DFT results

Q: What does SOGGA give for InAl2GaAsBi3 [Pm]?
A: The mean atomic volume is 30 Å³/atom.

As measured, unstrained Bi2S3 (Pnma) has a volume of 25.11 Å³/atom (diffraction).
Task: estimate the rVV10 result for bismuthinite (Bi2S3) [Pnma] (+1.5% (100) biaxial strain).
Answer: mean atomic volume 26 Å³/atom

Task: estimate the hybrid DFT (HSE06) result for In2SiGeO7 [P21].
Answer: mean atomic volume 12 Å³/atom

Task: estimate the r2SCAN+SOC result for Sr2Cu [I4/mmm].
Answer: mean atomic volume 35 Å³/atom